We ran DFT (r2SCAN) on SnPtTe4 (Imma) and found that its crystal density is 7.151 g/cm³, its mean distance to the closest neighbouring atom is 2.747 Å, its a-axis length is 8.066 Å, its b-axis lattice constant is 8.303 Å, its lattice constant c is 11.43 Å and its average Te-site bond length (3 nearest neighbors) is 2.825 Å.
When hexagonal Be3N2 (P6_3/mmc, hexagonal) ((0001) biaxial strain, ε = -1.2%) is calculated with hybrid DFT (HSE06), the calculated Eg^dir is 6.214 eV, the energy relative to the unstrained structure is 3.842 meV/atom and the direction-averaged in-plane stress σip (positive for tension) is -7.828 GPa. In experiments on Be3N2 (Ia-3), the band gap is 3.8 eV (film, ellipsometry).
We ran DFT (PBEsol) on tetragonal MgCdZn2O4 (I-4m2, tetragonal) and found that its elastic stiffness c33 is 267.9 GPa, its elastic stiffness c44 is 78.25 GPa, its Poisson's ratio (Hill) is 0.318, its isotropic aggregate VP is 6.303 km/s, its polycrystalline shear wave velocity is 3.256 km/s and its elastic-constant Debye temperature TD is 494.0 K.
When tetragonal Ti4WPd3 (P4/mmm, tetragonal) is calculated with DFT (PBEsol), the ΔHf is -0.4 eV atom⁻¹.